DFT results

| Crystal | Space group | System | Functional | Remark | Result | expt. |
|---|---|---|---|---|---|---|
| WMo₄C₅ | Amm2 | biaxial ε_∥ = +1.6%, (001) plane | PBE | - | DOS near E_F (about ±0.2 eV) 0.206 states/eV per atom | - |
| HfSnSe2Te2 | - | sheet | PBE | - | DOS near E_F (about ±0.2 eV) 0.266 states/eV per atom | - |
| MoReS2Se2 | P-6m2 | - | PBE | - | DOS near E_F (about ±0.2 eV) 0.379 states/eV per atom | - |
| Li₂RhAl | F4̄3m | +1.2% [110] uniaxial strain | PBEsol | - | DOS near E_F (about ±0.2 eV) 0.330 states/eV per atom; average band velocity magnitude at E_F 7.825 10⁵ m/s; ΔE vs. the undeformed cell 0.786 meV/atom; σ (uniaxial, tension positive) 1.520 GPa | - |
| SnSi₃ | P2₁/m | same cell size and shape as GeSi₃ | PBEsol | doubtful | DOS near E_F (about ±0.2 eV) 0.177 states/eV per atom | - |
| TiB | Pnma | - | WC | - | DOS near E_F (about ±0.2 eV) 0.493 states/eV per atom | - |
| Th₂PdAu₃ | P6̄m2 | - | r2SCAN | - | DOS near E_F (about ±0.2 eV) 0.708 states/eV per atom | - |
| MnPtNi₆ | Pmm2 | - | PBEsol | - | DOS near E_F (about ±0.2 eV) 1.391 states/eV per atom; spin polarization near the Fermi level -55.33 %; largest on-site spin moment 3.291 Bohr magnetons | - |
| HfTaPtZn | P4mm | - | rSCAN | - | DOS near E_F (about ±0.2 eV) 0.817 states/eV per atom; average band velocity magnitude at E_F 4.088 10⁵ m/s | - |
| PtTi | Pm3̄m | same cell size and shape as NiTi | WC | - | DOS near E_F (about ±0.2 eV) 1.249 states/eV per atom; average band velocity magnitude at E_F 4.573 10⁵ m/s | - |
| BaCd₂PSb | P3m1 | - | PBEsol | - | DOS near E_F (about ±0.2 eV) 0.038 states/eV per atom | - |
| RuNbN2 | Pmm2 | - | WC | - | DOS near E_F (about ±0.2 eV) 0.498 states/eV per atom; average band velocity magnitude at E_F 3.485 10⁵ m/s | - |
| NbW₂CN₂ | Cm | under biaxial strain of +1.5% in the (001) plane, other dimensions fixed | PBEsol | - | DOS near E_F (about ±0.2 eV) 0.312 states/eV per atom; ΔE vs. the undeformed cell 12.50 meV/atom; mean biaxial stress (tension positive) 12.69 GPa | - |
| L10 PdFe | P4/mmm | - | vdW-DF2 | - | DOS near E_F (about ±0.2 eV) 0.591 states/eV per atom; average band velocity magnitude at E_F 5.089 10⁵ m/s; spin polarization near the Fermi level -61.17 %; largest on-site spin moment 2.882 Bohr magnetons | ordered moment = 3.01 μB (for Fe, extrapolated from room temperature to 0 K, by neutron diffraction) |
| CoPbH₃ | Cmcm | biaxial ε_∥ = +2.4%, (010) plane | rVV10 | - | DOS near E_F (about ±0.2 eV) 0.482 states/eV per atom; ΔE vs. the undeformed cell 5.739 meV/atom; mean biaxial stress (tension positive) 3.120 GPa | - |
| L10 CoPd | - | biaxial ε_∥ = +2%, (001) plane | LDA | - | DOS near E_F (about ±0.2 eV) 1.403 states/eV per atom; average band velocity magnitude at E_F 2.956 10⁵ m/s; spin polarization near the Fermi level -79.81 %; largest on-site spin moment 1.936 Bohr magnetons | unstrained CoPd (phase not stated): ordered moment = 2 μB (for Co, neutron diffraction) |
| SrBaRu₂O₆ | Fm3̄m | at p = 8 GPa | AM05 | doubtful | DOS near E_F (about ±0.2 eV) 0.708 states/eV per atom | - |
| Si5C4Ge | I-4m2 | +1.5% uniaxial strain along [001] | LDA | - | DOS near E_F (about ±0.2 eV) 0.139 states/eV per atom | - |
| ZrTiSe₄ | P4̄m2 | - | LDA | doubtful | DOS near E_F (about ±0.2 eV) 0.143 states/eV per atom | - |
| CuMo₃ | R3̄m | same cell size and shape as CuAl₃ | LDA (VWN) | doubtful | DOS near E_F (about ±0.2 eV) 1.230 states/eV per atom; average band velocity magnitude at E_F 2.997 10⁵ m/s | - |
| CaZn₂ | Imma | at p = 3 GPa | LDA | - | DOS near E_F (about ±0.2 eV) 0.479 states/eV per atom | - |
| SrZn2Ge2 | I4/mmm | +1% biaxial strain in the (001) plane | PBE | - | DOS near E_F (about ±0.2 eV) 0.234 states/eV per atom; ΔE vs. the undeformed cell 1.156 meV/atom; mean biaxial stress (tension positive) 0.875 GPa | - |
| TaNbP₂ | P6̄m2 | at p = 16 GPa | r2SCAN+rVV10 | - | DOS near E_F (about ±0.2 eV) 0.139 states/eV per atom | - |
| IrPdGe | P4/nmm | - | LDA | - | DOS near E_F (about ±0.2 eV) 0.666 states/eV per atom | - |